Crystal	Symmetry	System	Method	Remark	Result	measured
K₂ScTa₂O₈ (potassium scandium tantalum oxide)	P4/mmm	-	MACE-MPA-0 (machine-learned potential)	-	energy of formation -2.5 eV per atom	-
CuSe3	P4/mmm	-	DFT (LDA)	-	energy of formation 0.1 eV per atom	-
Ga₃Al₃As₂PSb₃	P31m	33% unlike-species pairs, P31m ordering	PBEsol0	doubtful: it includes the strain energy of another functional's geometry	energy relative to the P31m order with 67% unlike pairs 1.847 meV/atom	-
orthorhombic SiSe₂	-	(001) biaxial strain, ε = +1.5%	DFT (LDA)	doubtful: it relaxed to a cell whose proportions differ from the given one's by over 8%	mean electron mass 0.52 electron masses	-
MgCdZn₄O₆ (magnesium cadmium zinc oxide)	Cm	-	MACE-MPA-0 (machine-learned potential)	-	lowest optical phonon at the zone centre (negative if imaginary) 58.53 cm⁻¹	-
InCrO₃ (indium chromium oxide)	R3c	(11-20) biaxial strain, ε = +1%	DFT (LDA)	-	net moment 0.6 μB per atom	-
cubic BaZrO₃	Pm-3m	+2.4% [001] uniaxial strain	MACE-MPA-0 (machine-learned potential)	-	volume 16 Å³ per atom	unstrained BaZrO3 (Pm-3m): volume 14.73 Å³/atom (diffraction)
V5B2Si	I4/mcm	+1% uniaxial strain along [001]	DFT-PBEsol	-	volume 11 Å³ per atom	unstrained V5B2Si (I4/mcm): volume 11.38 Å³/atom (diffraction)